Formula; Symmetry; Case; Theory; Remark; Result; measured
CaCo2Sn2; I4/mmm; (101) surface, 3.9 Å thick film; WC; doubtful; E_vac − EF 4.22 eV; -
Ga4Al3P3As4; R3m; neutral point defect v_As (site 3 of 4), relative to the pure elements, supercell of 42 atoms; DFT-PBEsol; doubtful: it relaxed to a cell whose proportions differ from the given one's by over 8%; formation energy E_f 3.56 eV; -
chalcopyrite ZnSiSb2; -; (110) surface, 12.8 Å thick film; r2SCAN+D4; -; CBM depth below vacuum 4.54 eV; -
InAl3As2Sb2; P-4m2; neutral Al vacancy (next to 2 As and 2 Sb), 32-atom cell, from the pure elements; DFT-HSE06; doubtful: it includes the strain energy of another functional's geometry; formation energy E_f 3.89 eV; -
AgZnPS4; I-4; (100) surface, 5.7 Å thick film; PET-OMat-S+D3(BJ) (machine-learned potential); -; surface energy per unit area 0.43 J/m²; -
Sr3PtAl2InSn2; Amm2; -; DFT (LDA); doubtful: it includes the strain energy of another functional's geometry; formation energy -0.62 eV/atom; -
Cu4AgPd2In3Sn2; Cm; -; DFT-PBEsol; -; atomic volume 18.7 Å³ per atom; -
strontium titanate; Imma; point defect Sb_Ti, 1-in-6 replacement; DFT-r2SCAN; -; "theoretical largest energy gap near the Fermi level 2.795 eV; theoretical highest occupied to lowest unoccupied eigenvalue gap 0.000 eV"; undoped SrTiO3 (Pm-3m): band gap = 3.22 eV (ellipsometry)
La2Pd6P; R-3m; -; rev-vdW-DF2; -; theoretical energy band gap 0.00 eV; -
CuAl8; I4/mmm; (110) surface, 11.9 Å thick film; DFT-r2SCAN; -; electronic DOS in a window of about ±0.2 eV centered on the Fermi energy 0.364 states/eV per atom; -
Hf6FeNi; I4/mmm; (100) surface, 4.5 Å thick film; PET-OMat-S (machine-learned potential); -; surface energy per unit area 1.44 J/m²; -
Cs2SrMgBi2; P-4m2; point defect Ag_Mg, 1-in-4 replacement; M05; doubtful: a hybrid seldom loses a moment, so this one has probably kept a false state from its start; "theoretical largest energy gap near the Fermi level 0.918 eV; theoretical highest occupied to lowest unoccupied eigenvalue gap 0.000 eV; net spin magnetic moment per cell 0.000 Bohr magnetons; max. atomic spin moment ms 0.000 Bohr magnetons"; -